{"formula": "3C-silicon carbide", "sg": "F-43m", "xc": "revTPSS", "orientation-averaged shear modulus G [GPa]": 187, "isotropic Young's modulus [GPa]": 438, "orientation-averaged Poisson's ratio": 0.171, "C11 [GPa]": 388, "C12 [GPa]": 139, "C13 [GPa]": 139, "experiment": "shear modulus = 186 GPa (β), Young's modulus = 400 GPa (β, ceramic), Poisson's ratio = 0.21 (CVD, 99.9995% pure), C11 = 390 GPa (cubic), C12 = 142 GPa (cubic)"}
{"formula": "Nb2AlC MAX phase", "xc": "SCAN", "orientation-averaged shear modulus G [GPa]": 120, "isotropic Young's modulus [GPa]": 296, "orientation-averaged Poisson's ratio": 0.237, "C11 [GPa]": 332, "C12 [GPa]": 109, "C13 [GPa]": 124, "experiment": "shear modulus = 117 GPa (polycrystal, ultrasonic speeds of sound), Young's modulus = 294 GPa (polycrystal), Poisson's ratio = 0.21"}